r2SCAN gives Mo$_{2}$GaC MAX phase an average volume per atom of 13.2 A^3/atom. When In0.25Ga0.75N (alloy, wurtzite, P63mc) is measured, the band gap is 2.71 eV (film, spectroscopic ellipsometry). LDA gives luzonite-type InGa$_{3}$N$_{4}$ (+2% uniaxial strain along [110], other dimensions held) a computed smallest direct gap of 0.942 eV. PBEsol gives Ba$_{2}$Rh$_{2}$Zn (R$\bar{3}$m) (-2.4% biaxial strain in the (0001) plane, other dimensions held) (remark: doubtful: the cells may differ in a second way, such as a distortion that only some of them made, so their differences needn't come from the stated change; without LO-TO splitting) a highest Γ-point phonon frequency of 227 1/cm. OFR2 predicts that SrSbBiO6 (P312) (+1.5% uniaxial strain along [11-20]) has a computed smallest direct gap of 1.927 eV.